orthorhombic MgCoO2 (100) [Pmn21], 6.6-Å-thick slab / DFT-r2SCAN (remark: not the ground state) / conduction band minimum below the vacuum level 3.2 eV
GaAs, (110) film, about 8 Å thick, with N for the outermost As / DFT-PBE (remark: doubtful: the gap is so narrow that the bands may be crossed or inverted) / calculated bandgap 0.0 eV
tetragonal Sr2ZrTiO6 [I4/m] / PET-MAD-S 1.6+D3(BJ) (machine-learned potential) / volume 13 Å³/atom
perovskite-type ScRh3B / DFT (LDA) / density of states within about 0.4 eV of the Fermi energy 0.500 states/eV per atom
VGe3 [Pm-3n], Si substituting for Ge, 4.17% Si / DFT-PBEsol / density of states within about 0.4 eV of the Fermi energy 0.639 states/eV per atom / spin polarisation in the vicinity of the Fermi level -20.62 % / net spin magnetic moment per cell 12.24 μB / largest atomic spin magnetic moment 1.351 μB
hcp cadmium (10-11) [P63/mmc], 7.1-Å-thick slab / PET-MAD-S 1.6 (machine-learned potential) (remark: doubtful: the cells may differ in a second way, such as a distortion that only some of them made, so their differences needn't come from the stated change) / specific surface energy 0.5 J m⁻² [measured: Cd (phase not stated): mean surface energy = 0.675 J/m² (563 to 573 K)]
orthorhombic AuInAsCl (100) [Pmn21], 8.1-Å-thick slab / DFT (LDA) / conduction band minimum below the vacuum level 5.2 eV
tetragonal TiCoCuAl (110) [P4mm], 5.9-Å-thick slab / DFT-PBE (remark: doubtful: it includes the strain energy of another functional's geometry) / specific surface energy 1.6 J m⁻²
tetragonal Cu4TiP2As2 [P4/mmm], sulfur substitutional on phosphorus (S_{P}) (4-fold site), sublattice concentration 1/8 / DFT-PBEsol / lattice parameter along the a axis 3.509 Å / c lattice constant 11.60 Å / average distance from the dopant site to its 4 nearest neighbors 2.478 Å / change in cell volume per atom -0.093 %
monoclinic ZrSiN2O [Cm] / SevenNet-0 (machine-learned potential) / G_H 53.42 GPa / Young's modulus E in the Hill approximation 135.9 GPa / maximum zone-centre vibrational frequency of the computational cell 940.9 cm^-1 / Poisson's ratio ν_H in the Hill approximation 0.272 / polycrystalline longitudinal elastic wave velocity v_l 6.776 km s⁻¹ / transverse sound velocity v_t of the polycrystalline aggregate 3.791 km s⁻¹
rhombohedral manganese metastannate (MnSnO3) [R32] / SevenNet-l3i5 (machine-learned potential) (remark: not the ground state) / volume 13 Å³/atom [measured: MnSnO3 (R-3): volume = 12.02 Å³/atom (diffraction)]
triclinic In2Ga3AlN6 [P1] / DFT-PBEsol / lattice parameter along the a axis 3.273 Å / b lattice parameter 5.281 Å / c lattice constant 8.791 Å